Simulation summary

magnesium metagermanate ilmenite, with the lattice vectors of MgTiO₃ / HSE06 / computed lowest direct bandgap 5.727 eV [observed: unstrained MgGeO3 (Pbca): optical gap 5.68 eV (polycrystal, 295 K, diffuse reflectance)]